First-principles data

We ran rev-vdW-DF2 on GeSiO4 (space group I41md) (+2% uniaxial strain along [110], other dimensions held) and found that its theoretical band gap is 3.05 eV. We ran PBEsol on C1 Hf2 N3 Zr2 (space group No. 123) and found that its theoretical band gap is 0.00 eV. When Ag1 Pt3 Ru2 (space group No. 123) is calculated with HSE06, the theoretical band gap is 0.00 eV. We ran DD-r2SCANH on CdAs2 (space group I4122) (-3% biaxial strain in the (110) plane) and found that its theoretical band gap is 1.09 eV. As measured, unstrained CdAs2 (tetragonal, I4122) has a band gap of 1.0 eV. When Ge1 Si3 Sn2 (space group No. 119) is calculated with HSE06, the theoretical band gap is 0.92 eV. We ran r2SCAN+D3(BJ) on ordered Hf0.75Ti0.25O2 (space group No. 12) (-2.4% (001) biaxial strain, out-of-plane dimension fixed) and found that its theoretical band gap is 3.26 eV. When wurtzite ZnTe (space group P63mc) (+2.25% shear strain between [0001] and [1-100]) is calculated with HSE06, the theoretical band gap is 2.25 eV. As measured, ZnTe (P63mc) has a band gap of 2.3 eV (nanostructure, micro-photoluminescence of single nanowires at room temperature). We ran PBEsol+DMFT on Hf1 Ni2 P2 (space group No. 139) and found that its theoretical band gap is 0.00 eV. We ran RS-DDH on S5 Se1 Sn2 Ti1 (space group No. 8) and found that its theoretical band gap is 0.85 eV. When La2Se3 (space group R-3c) is calculated with B3PW91, the theoretical band gap is 3.58 eV. Experiment gives La2Se3 (I-43d) a band gap of 2.3 eV. We ran vdW-DF2 on ordered Sn0.5Si0.5P (space group No. 122) and found that its theoretical band gap is 0.00 eV. When HfNi2Si3 (space group P-4m2) is calculated with r2SCAN+rVV10, the theoretical band gap is 0.00 eV. When Cd3Hg2S5 (space group R3m) is calculated with PBEsol+D3, the theoretical band gap is 0.39 eV. When Lu2 Sb1 Te1 (space group No. 12) is calculated with HISS, the theoretical band gap is 0.00 eV. When ordered Mg0.2Cd0.8O (space group No. 82) (ε_[001] = -2.25%, uniaxial) is calculated with HSE06, the theoretical band gap is 1.63 eV. When InAl3BSb5 (space group R3m) is calculated with optB88-vdW, the theoretical band gap is 0.00 eV. When Br3 Ca1 K1 (space group No. 63) is calculated with rSCAN, the theoretical band gap is 5.08 eV. When Mo1 Si2 Ti3 (space group No. 164) (fixed Ti3MoAl2 cell) is calculated with LDA, the theoretical band gap is 0.00 eV. We ran HSE06 on ordered Mg0.2Hg0.8S0.2Te0.8 (space group No. 44) (ε_[001] = -2%, uniaxial) and found that its theoretical band gap is 0.35 eV. We ran HSE06 on fergusonite LaNbO4 (space group C2/c) (-0.8% uniaxial strain along [001]) and found that its theoretical band gap is 5.30 eV. Experimentally, LaNbO4 (C2/c) has an optical gap of 4.35 eV (from a fit that allows for excitons, at an unstated temperature, by diffuse reflectance, on a powder). We ran HISS on ordered Sn0.5Ge0.2Si0.3 (space group No. 44) (remark: doubtful) and found that its theoretical band gap is 0.23 eV. When Y2SeSTe (space group Imm2) is calculated with r2SCAN, the theoretical band gap is 2.02 eV. We ran PBEsol on Ca2 Hg1 N1 P1 (space group No. 123) and found that its theoretical band gap is 0.00 eV. We ran mBJ on O3 Sn1 Sr1 (space group No. 63) and found that its theoretical band gap is 4.28 eV. Experimentally, O3 Sn1 Sr1 (perovskite, Pnma) has an optical gap of 4.06 eV.